DFT results

Formula, Symmetry, System, Method, Volume per atom [Å³/atom], measured
antiperovskite CSnY3, -, -, r²SCAN-L, 23.2, -
Cu2CaGeSe4, I-42m, -, HSE06, 24.3, -
15R-carborundum, R3m, +1.6% [11-20] uniaxial strain, revPBE0, 10.5, unstrained SiC (P3m1): volume = 10.35 Å³/atom (diffraction)
Cs2TiF6, P-3m1, -, mBEEF, 19.3, "volume = 18.59 Å³/atom (295 K, diffraction)"
Ba2F6Pb, Immm, biaxially strained by -0.8% in the (010) plane, HSE06, 18.9, -
Al3GaInP5, Imm2, -, r²SCAN+D3(BJ)-ATM, 21.2, -
Al2InN3, Cc, -, PBEsol, 11.9, -
Al2BGaN4, I-4, at 8 gigapascals, r²SCAN+D3(BJ), 9.0, -